DFT results

At the MACE-MPA-0 (machine-learned potential) level, SnSi4C5 (I-4m2) shows a single-crystal elastic constant C44 of 157.5 GPa, a ν_VRH of 0.240, an estimated Vickers hardness (empirical correlation) of 18.54 GPa, a polycrystalline longitudinal elastic wave velocity vl of 9.263 km s⁻¹, a S-wave velocity of the polycrystalline material of 5.418 km s⁻¹ and an elastic-constant Debye temperature TD of 791.2 K.
According to PBEsol, Hg6S5Se (P3m1) has a single-crystal elastic constant C44 of 12.90 GPa, a ν_VRH of 0.379, a polycrystalline longitudinal elastic wave velocity vl of 3.189 km s⁻¹, a S-wave velocity of the polycrystalline material of 1.409 km s⁻¹ and an elastic-constant Debye temperature TD of 159.9 K.
At the rVV10 level, In4TeSeS2 (P3m1) shows a single-crystal elastic constant C44 of 10.02 GPa and a ν_VRH of 0.288.
According to PBE, ordered Si0.5Sn0.5 (P-6m2) has a single-crystal elastic constant C44 of 27.69 GPa.
According to GFN1-xTB (tight binding), hcp Pd (P63/mmc) has a single-crystal elastic constant C44 of 20.27 GPa, a ν_VRH of 0.468, a polycrystalline longitudinal elastic wave velocity vl of 3.832 km s⁻¹, a S-wave velocity of the polycrystalline material of 0.945 km s⁻¹ and an elastic-constant Debye temperature TD of 127.8 K. Experiment gives Pd (Fm-3m) a Poisson's ratio of 0.39 (296 K, annealed) and a Debye temperature of 274 K (compiled low-temperature limit). Experiment gives Pd (fcc, Fm-3m) a longitudinal speed of sound of 4540 m/s (293 K) and a transverse speed of sound of 1.9 km/s.
According to MACE-MPA-0 (machine-learned potential), GaInBi2O6 (R3) has a single-crystal elastic constant C44 of 38.42 GPa, a ν_VRH of 0.355, a polycrystalline longitudinal elastic wave velocity vl of 4.783 km s⁻¹, a S-wave velocity of the polycrystalline material of 2.267 km s⁻¹ and an elastic-constant Debye temperature TD of 313.3 K.
According to MACE-MPA-0 (machine-learned potential), Li2BiPO6 (R3) has a single-crystal elastic constant C44 of 6.30 GPa and a ν_VRH of 0.315.
According to SevenNet-l3i5+D3(BJ) (machine-learned potential), ScCu2GaO4 (P-3m1) has a single-crystal elastic constant C44 of 21.63 GPa.
At the PET-OMat-S (machine-learned potential) level, Be (P63/mmc) shows a single-crystal elastic constant C44 of 143.3 GPa, a ν_VRH of 0.109, a polycrystalline longitudinal elastic wave velocity vl of 12.31 km s⁻¹, a S-wave velocity of the polycrystalline material of 8.155 km s⁻¹ and an elastic-constant Debye temperature TD of 1337 K. In experiments on it, the C44 is 166 GPa (single crystal), the Poisson's ratio is 0.05 (hexagonal), the longitudinal speed of sound is 12890 m/s, or 12.89 km/s (293 K), the transverse speed of sound is 8.71 km/s and the Debye temperature is 1440 K (compiled low-temperature limit).
At the PET-OMat-S (machine-learned potential) level, CrCdS2 (R3m) shows a single-crystal elastic constant C44 of 7.22 GPa, a ν_VRH of 0.430, a polycrystalline longitudinal elastic wave velocity vl of 4.118 km s⁻¹, a S-wave velocity of the polycrystalline material of 1.444 km s⁻¹ and an elastic-constant Debye temperature TD of 171.1 K.
At the r2SCAN level, LiIrGa2 (Fm-3m) shows a single-crystal elastic constant C44 of 91.54 GPa and a ν_VRH of 0.360.
According to SevenNet-0 (machine-learned potential), RuSrBaO4 (I4mm) has a single-crystal elastic constant C44 of 37.37 GPa.
According to PET-OMat-S (machine-learned potential), AlGaInAs3 (P6_3mc) has a single-crystal elastic constant C44 of 27.56 GPa, a ν_VRH of 0.263, an estimated Vickers hardness (empirical correlation) of 4.857 GPa, a polycrystalline longitudinal elastic wave velocity vl of 4.605 km s⁻¹, a S-wave velocity of the polycrystalline material of 2.611 km s⁻¹ and an elastic-constant Debye temperature TD of 293.3 K.
At the Stillinger-Weber (force field) level, ordered HgS0.75Se0.25 (P3m1) shows a single-crystal elastic constant C44 of 20.44 GPa, a ν_VRH of 0.341, a polycrystalline longitudinal elastic wave velocity vl of 3.462 km s⁻¹, a S-wave velocity of the polycrystalline material of 1.699 km s⁻¹ and an elastic-constant Debye temperature TD of 192.2 K.
According to PET-MAD-S 1.6 (machine-learned potential), trigonal tellurium has a single-crystal elastic constant C44 of 22.85 GPa, a ν_VRH of 0.300, a polycrystalline longitudinal elastic wave velocity vl of 2.227 km s⁻¹, a S-wave velocity of the polycrystalline material of 1.190 km s⁻¹ and an elastic-constant Debye temperature TD of 119.2 K. When Te (P3221) is measured, the C44 is 30.94 GPa (trigonal, single crystal, 298 K), the Poisson's ratio is 0.33 (hexagonal), the longitudinal speed of sound is 2.61 km/s, the transverse speed of sound is 1.41 km/s (polycrystal, 98% dense, ultrasonic pulse-echo) and the Debye temperature is 153 K (low-temperature value).
According to PBE, HgCd2S2Se (P3m1) has a single-crystal elastic constant C44 of 13.48 GPa, a ν_VRH of 0.355, a polycrystalline longitudinal elastic wave velocity vl of 3.510 km s⁻¹, a S-wave velocity of the polycrystalline material of 1.662 km s⁻¹ and an elastic-constant Debye temperature TD of 184.2 K.